{"compound": "YCuPdIn", "space_group": "#216", "method": "BEEF-vdW", "atomic volume [Å³ per atom]": 19.6}
{"compound": "Sc2S3", "space_group": "#148", "method": "PET-OMAD-S (machine-learned potential)", "atomic volume [Å³ per atom]": 21.1}
{"compound": "CuIn2AsSe2", "space_group": "#119", "method": "SOGGA", "atomic volume [Å³ per atom]": 25.2}
{"compound": "AlRhF6", "space_group": "R-3", "system": "+3% uniaxial strain along [1-100]", "method": "DFT-PBEsol", "atomic volume [Å³ per atom]": 11.5}
{"compound": "Hf4CN", "space_group": "I-4m2", "method": "r2SCAN+SOC", "atomic volume [Å³ per atom]": 16.0}
{"compound": "zinc-blende GaN", "space_group": "F-43m", "system": "+2.4% biaxial strain in the (110) plane", "experiment": "unstrained GaN (P63mc): volume = 11.52 Å³/atom (diffraction)", "method": "DFT (LDA)", "atomic volume [Å³ per atom]": 11.6}
{"compound": "K3SbS2Se2", "space_group": "#42", "method": "PET-OMAD-S+D3(BJ) (machine-learned potential)", "atomic volume [Å³ per atom]": 27.4}
{"compound": "Ca2NI", "space_group": "#194", "method": "SevenNet-0 (machine-learned potential)", "atomic volume [Å³ per atom]": 23.4}